When the neutral Ni vacancy in nickel oxalate (NiC₂O₄) [P2₁/c] (cell size N_atoms = 28) is calculated with r²SCAN (remark: not the ground state), the mean radial shift ⟨Δr⟩ of the defect's first neighbours (negative if inward) is 0.131 Å and the largest host-atom relaxation distance is 0.200 Å.
We ran MACE-MPA-0 (machine-learned potential) on the (110) surface of orthorhombic NiGe [Pnma] (5.8 Å film) and found that its surface formation energy is 1.38 J/m^2.
We ran HISS on the (110) surface of BaSrCdPBi [Cmc21] (13.3 Å film) and found that its calculated minimum direct band gap is 1.091 eV.
When Sc₆P₂As₃Sb [C2/m] is calculated with DFT-LDA, the near-Fermi-level density of states (DOS, window half-width ≈ 0.4 eV) is 0.170 states/eV per atom.
We ran N12 on the (0001) surface plane of lutetium oxide (Lu₂O₃) [R3̄c] (9.8 Å thick) and found that its E_vac − E_VBM is 3.34 eV.
When Zr substituting for In in chalcopyrite AgInS2 [I-42d] (12.5% Zr) is calculated with DFT-LDA, the calculated widest DOS gap near the Fermi level EF is 0.428 eV and the calculated HOMO-LUMO energy gap ΔEHL is 0.000 eV. Experimentally, undoped AgInS2 (I-42d) has a band gap of 1.87 eV (300 K).
When the neutral Sn vacancy in a sheet of SnPtS₂Se₂ (cell size N_atoms = 36) is calculated with r²SCAN (remark: doubtful), the E_vac − E_CBM is 4.90 eV.
When Ba₂GeP₂ [P2₁/c] is calculated with r2SCAN+D3(BJ)-ATM+SOC, the calculated widest DOS gap near the Fermi level EF is 0.684 eV and the calculated HOMO-LUMO energy gap ΔEHL is 0.684 eV.
When the neutral Np vacancy in neptunium diarsenide (NpAs₂) [P4/nmm] (cell size N_atoms = 24) is calculated with MVS, the near-Fermi-level density of states (DOS, window half-width ≈ 0.4 eV) is 0.579 states/eV per atom, the spin polarization around the Fermi energy is 19.07 % and the largest on-site spin moment is 3.096 μ_B.
We ran SOGGA11 on titanium (Ti) [P6/mmm] and found that its near-Fermi-level density of states (DOS, window half-width ≈ 0.4 eV) is 1.179 states/eV per atom.
We ran HSEsol on the (100) surface of InSnBi [I4mm] (5.4 Å film) (remark: doubtful: it includes the strain energy of another functional's geometry) and found that its surface formation energy is 0.35 J/m^2.
When Hf₃SiC [Cmcm] is calculated with HSE (remark: doubtful: it includes the strain energy of another functional's geometry), the heat of formation is -0.88 eV/atom.
When the (100) surface of NaHgPS4 [I-4] (9.5 Å film) is calculated with r²SCAN (remark: doubtful: the cells may differ in a second way, such as a distortion that only some of them made, so their differences needn't come from the stated change), the E_vac − E_CBM is 3.17 eV.
We ran r2SCAN+D3(BJ)-ATM on the Mg₂PdAl (112̄0) surface [P6₃/mmc] (10.9 Å thick) and found that its work function Φ is 4.24 eV.
We ran SevenNet-0+D3(BJ) (machine-learned potential) on N substituting for O (5-fold site) in Sr2ZnTeO6 [C2/m] (1 in 24) and found that its energy of substitution is 4.80 eV.
When the In₄SbSe₃ (100) surface [I4/mmm] (5.9 Å thick) is calculated with DFT-LDA, the near-Fermi-level density of states (DOS, window half-width ≈ 0.2 eV) is 0.272 states/eV per atom.